- tetragonal CuAuZr2 in No. 139: DFT-r2SCAN V/N 18.3 Å3/atom
- trigonal Bi2Mg2Ca in No. 164, pressure: 1 GPa: DFT-PBEsol V/N 28.8 Å3/atom; vs expt.: Bi2Mg2Ca (P-3m1) at ambient pressure: volume 29.57 Å³/atom (173 K, diffraction)
- chalcopyrite copper gallium ditelluride, under uniaxial strain of -3% in the [110] direction: DFT-PBEsol V/N 26.4 Å3/atom
- monoclinic Cu5Ir2 in No. 12: HISS V/N 12.6 Å3/atom
- rhombohedral Hg2Cd3STe4 in No. 160: DFT-PBEsol V/N 32.3 Å3/atom
- orthorhombic SnPb4S3Se2 in No. 44, (100) in-plane biaxial strain of -2%: SevenNet-l3i5 (machine-learned potential) V/N 27.2 Å3/atom
- HfIn3N4 in Pm-3m: DFT-PBEsol V/N 12.6 Å3/atom
- tetragonal Ti2ZrScP2 in No. 107: DFT (LDA) V/N 15.6 Å3/atom
- TiHfSSe3 in P3m1, at 1 GPa: r2SCAN+rVV10 V/N 22.3 Å3/atom
- ZnIn2Se4 in Fd-3m: DFT-r2SCAN V/N 24.9 Å3/atom; vs expt.: ZnIn2Se4 (I-4): volume 26.60 Å³/atom (diffraction)
- elpasolite cesium lithium lanthanum chloride in No. 225: PET-OMAD-S (machine-learned potential) V/N 29.7 Å3/atom
- tetragonal Zr2Si2TeSe in No. 99: MACE-MPA-0 (machine-learned potential) (remark: doubtful: it relaxed to a cell whose proportions differ from the given one's by over 8%) V/N 20.0 Å3/atom
- triclinic titanium trialuminide in No. 2: DFT-HSE06 V/N 15.7 Å3/atom
- monoclinic SnBrI3 in No. 4, pressure: 3 GPa: rVV10 V/N 35.9 Å3/atom
- cubic InAg4Sr in No. 216: DFT-r2SCAN V/N 21.4 Å3/atom
- trigonal CdLiCsO2 in No. 156: DFT-r2SCAN V/N 17.0 Å3/atom
- rhombohedral Zr2Mg3 in No. 166, (0001) in-plane biaxial strain of +1%: OFR2 V/N 23.0 Å3/atom
- monoclinic Sn5GeSi2C2 in No. 8: HISS V/N 21.8 Å3/atom
- rock-salt cadmium monoxide, (001) in-plane biaxial strain of +0.8%: DFT-HSE06 V/N 13.1 Å3/atom; vs expt.: unstrained CdO (Fm-3m): volume 12.94 Å³/atom (diffraction)
- trigonal CdCsSbCl6 in No. 149: DFT-PBEsol V/N 34.6 Å3/atom
- tetragonal ZnCd2Se2Te in No. 119: DFT-r2SCAN V/N 28.6 Å3/atom
- V2MoFe in Fm-3m: DFT-r2SCAN V/N 12.9 Å3/atom
- VIrSb in F-43m, at 2.5 GPa: DFT-PBEsol V/N 18.1 Å3/atom
- tetragonal TaZr3Si4Te4 in No. 107: SCAN+rVV10 V/N 22.2 Å3/atom
- orthorhombic CuRb3I2 in No. 71: DFT-HSE06 V/N 50.6 Å3/atom
- monoclinic ZnMgGe2O6 in No. 15: MACE-MPA-0 (machine-learned potential) V/N 12.1 Å3/atom
- cubic Zn3BeTe4 in No. 215, (001) in-plane biaxial strain of +3%: DFT-r2SCAN V/N 27.8 Å3/atom
- tetragonal Ta2ZrHfGe2 in No. 107, under uniaxial strain of +1% in the [110] direction: mBEEF V/N 18.0 Å3/atom
- Hg2GeSiAs4 in I-4, +2% uniaxial strain along [001]: B1WC V/N 24.2 Å3/atom
- rhombohedral NbTaCN in No. 160: r2SCAN+SOC V/N 11.0 Å3/atom
- tetragonal Al2GaInP4 in No. 111: DFT-PBEsol V/N 21.5 Å3/atom
- double perovskite CoFeLa2O6 in No. 148: DFT-HSE06 V/N 11.4 Å3/atom